Within DFT-LDA, γ-Ge3N4 [Fd-3m] is found to have an E$_{f}$ of -0.3 eV per atom. In experiments on Ge3N4 (phase not stated), the formation enthalpy is -65.3 kJ/mol, or -0.0967 eV/atom (298 K).

Within DFT (PBE), Cd$_{4}$As$_{2}$I$_{3}$ [#205] is found to have an E$_{f}$ of -0.4 eV per atom.

CaAl4O7 [C2/c] was studied in vdW-DF3-opt2, where its E$_{f}$ equals -3.2 eV per atom. Experiment gives it a formation enthalpy of -4007 kJ/mol (298 K, alkali borate solution calorimetry at 1063 K).

Within vdW-DF-cx, OsSe$_{2}$ [#205] is found to have an E$_{f}$ of -0.2 eV per atom. Experiment gives it a formation enthalpy of -120.1 kJ/mol (298.15 K).

Within r2SCANh, Ni$_{3}$B$_{2}$O$_{6}$ [#58] is found to have an E$_{f}$ of -2.0 eV per atom.

Within optB88-vdW, η-carbide-type Ni$_{2}$Ti$_{4}$O is found to have an E$_{f}$ of -1.2 eV per atom.

Within vdW-DF-cx, CsInTe2 [C2/c] is found to have an E$_{f}$ of -0.7 eV per atom.

BaMn2Sb2 [I4/mmm] was studied in r2SCAN, corrected for spin-orbit coupling, where its E$_{f}$ equals -0.7 eV per atom.

chalcopyrite GaAgSe$_{2}$ was studied in HSE06 hybrid DFT, where its E$_{f}$ equals -0.6 eV per atom. Experiment gives it a formation enthalpy of -239.4 kJ/mol (298 K, EMF).

B2 IrSc [#221] was studied in HSE06 hybrid DFT, where its E$_{f}$ equals -1.2 eV per atom. Measurements on it find a formation enthalpy of -180 kJ/mol (give or take 0.031, by direct synthesis calorimetry).

DyCuGe [P63mc] was studied in vdW-DF-cx, where its E$_{f}$ equals -0.7 eV per atom.

ZrI$_{3}$ [#59] was studied in LAK, where its E$_{f}$ equals -1.1 eV per atom. Measurements on ZrI3 (phase not stated) find a formation enthalpy of -397.48 kJ/mol (298 K).

Ga$_{3}$Ce$_{3}$Ge$_{2}$O$_{10}$S$_{3}$ [#190] was studied in DFT (PBE), where its E$_{f}$ equals -2.1 eV per atom.

Within DFT (PBEsol), perovskite ZrBaS$_{3}$ [#62] is found to have an E$_{f}$ of -1.9 eV per atom.

Within PET-OMATPES (a learned potential that was trained on r2SCAN), at its own relaxed structure and not DFT's, A15 SnV$_{3}$ [#223] is found to have an E$_{f}$ of -0.1 eV per atom. As measured, it has a formation enthalpy of -66.9 kJ/mol, or -0.173 eV/atom (cubic, 298 K).

Within r2SCAN+rVV10, In$_{2}$Li$_{2}$SiS$_{6}$ [#9] is found to have an E$_{f}$ of -1.0 eV per atom.